How well do first-principles methods describe Zr3O5(SO4) (P-3)?

Volume: calculated: r2SCAN+rVV10 13.53 Å³/atom; r²SCAN 13.95 Å³/atom | expt.: 13.59 Å³/atom (diffraction)